With the study of a defect (r²SCAN+rVV10, against HSE06's band edges, with one trapped carrier's self-interaction removed), we obtain for As on Se's site in SnGe3(SeO3)8 (space group R-3) a dopant defect formation energy with EF at the centre of the gap of 1.01 eV.
With r²SCAN, we obtain for a (001) slab of TaCo₄Ga₃ (space group Pmmn) a surface energy σ of 1.40 J/m^2.
Calculations on alpha-GeSe (space group Pnma) with an optimally tuned hybrid with spin-orbit coupling yield a calculated Eg of 0.87 eV. Experiment gives GeSe (Pnma) a band gap of 1.14 eV (orthorhombic, single crystal).
Calculations on HgSiS₃ (space group Pnma) with r²SCAN yield a volumetric mass density of 4.35 g/cm³, a decomposition energy (negative if stable) of 31 meV per atom and an atomization energy per atom of 3.32 eV per atom.
With r²SCAN+D4, we obtain for Li₃SbTe₃ (space group Pna2₁) a calculated Eg of 1.71 eV.
Calculations on a (210) slab of OsPt₃Si₂ (space group P4̄m2) with r²SCAN yield a work function of 5.14 eV.
Calculations on Cu3O2(BO3) (space group P21/c) with r²SCAN+U+rVV10 yield a magnetic moment of 0.00 Bohr magnetons per atom.
Calculations on CuAl3PN5 (space group P21) with r²SCAN yield a rigidity modulus of 122 GPa and a modulus of elasticity in tension of 308 GPa.
Calculations on monocalcium aluminate (space group P2₁/m) with HSE06 yield a calculated lowest direct bandgap of 6.45 eV.
Calculations on a (100) slab of RaMgF₄ (space group Cmcm) with r²SCAN+rVV10 yield a surface energy σ of 0.65 J/m^2.
Calculations on Zn₃PbSn₂P₆ (space group Fdd2) with r²SCAN+rVV10 yield an atomic volume of 22.8 Å³/atom.
Calculations on ordered Ge₀.₂₅Si₀.₇₅C (space group Pmn2₁) with r²SCAN+rVV10 yield a magnetic moment of 0.00 Bohr magnetons per atom.
With r²SCAN, we obtain for a (0001) slab of Ni₃Ga₄Sb (space group R3m) (spin-restricted) a surface energy σ of 0.68 J/m^2.
Calculations on Sr₂CuZn (space group P6₃/mmc) with r²SCAN+rVV10 yield a magnetic moment of 0.00 Bohr magnetons per atom.
With HSE06, we obtain for KAgSe (space group P6₃/mmc) a calculated lowest direct bandgap of 1.13 eV and a calculated fundamental gap including spin–orbit effects of 1.07 eV.
Calculations on AlWO₄F (space group C2/c) with HSE06 yield a calculated Eg of 5.93 eV.
With r²SCAN, we obtain for Zn₄HfTe₆ (space group P3̄m1) an atomic volume of 30.1 Å³/atom.
With r²SCAN, we obtain for MnReO₅ (space group C2/c) a volumetric mass density of 5.11 g/cm³, a decomposition energy (negative if stable) of 124 meV per atom and an atomization energy per atom of 5.32 eV per atom.
With HSEsol, we obtain for Ra₂ZnTeO₆ (space group Fm3̄m) a magnetic moment of 0.00 Bohr magnetons per atom.
Calculations on a (101) slab of scandium digermanide (space group Cmcm) with r²SCAN yield a surface energy σ of 1.10 J/m^2.
Calculations on RbKSi2 (space group I41/acd) with r²SCAN yield an atomic volume of 32.0 Å³/atom.
Calculations on a (101) slab of LiAgHgSnS₄ (space group I4̄) with r²SCAN yield a surface energy σ of 0.36 J/m^2.
Calculations on Ni₃PdB₂ (space group Fmm2) with r²SCAN yield a ΔHf of -0.17 eV per atom.
With r²SCAN+rVV10, we obtain for cobalt(II) telluride (space group P4/nmm) a volumetric mass density of 7.04 g/cm³, a decomposition energy (negative if stable) of 149 meV per atom, an atomization energy per atom of 3.74 eV per atom and an electronic density of states at the Fermi level N(EF) of 0.68 per eV per atom. As measured, CoTe (B8, P63/mmc) has a density of 8.77 g/cm³.
With r²SCAN, we obtain for bismuth arsenate (space group C2/c) an atomic volume of 11.3 Å³/atom. Measurements on BiAsO4 (P21/c) find a volume of 13.35 Å³/atom (diffraction).
With LDA, we obtain for a (101̄1) slab of CuRuO₂ (space group R3̄m) a surface energy σ of 1.16 J/m^2.
With HSE06, we obtain for KLiO (space group P4/nmm) a decomposition energy (negative if stable) of 29 meV per atom.
Calculations on the (0001) surface of LuGa3 (space group P63/mmc) with r²SCAN+rVV10 yield a surface energy σ of 1.34 J/m^2.
With r²SCAN, we obtain for Ti₂Ta₃W₂N₈ (space group P6̄m2) a magnetic moment of 0.00 Bohr magnetons per atom.
With r²SCAN, we obtain for Cs₆K₂BaTi₂O₉ (space group P1̄) a volumetric mass density of 4.39 g/cm³ and an atomization energy per atom of 4.38 eV per atom.
With r²SCAN, we obtain for orthorhombic copper germanium selenide a magnetic moment of 0.00 Bohr magnetons per atom.
With r²SCAN, we obtain for RuZn₃ (space group Pm3̄m) a volumetric mass density of 9.24 g/cm³, a decomposition energy (negative if stable) of -28 meV per atom, an atomization energy per atom of 2.85 eV per atom and an electronic density of states at the Fermi level N(EF) of 0.33 per eV per atom.